Simulation summary

Zn2HfSnO6 (space group R3), -0.8% biaxial strain in the (10-10) plane by HSE06@PBE => calculated minimum direct band gap 4.327 eV
C2Co3Fe3Mg2 (space group P-4m2) by MACE-MPA-0 (machine-learned potential) => arithmetic mean of the Voigt and Reuss shear moduli 82.38 GPa, polycrystalline Young's modulus (Hill) 212.1 GPa, second-order elastic constant C11 295.8 GPa, second-order elastic constant C12 97.94 GPa, second-order elastic constant C13 102.4 GPa, second-order elastic constant C33 296.0 GPa
AlInN10Sc8 (space group P4/m), strained +1.5% in shear between [110] and [001] by DFT (PBEsol) (remark: doubtful) => conduction-band effective mass 0.36 m_e
chromia (space group R-3c) by rigid-ion Morse (force field) (remark: not the ground state) => V/N 9.8 Å³/atom; vs measured: volume 9.65 Å³/atom (diffraction)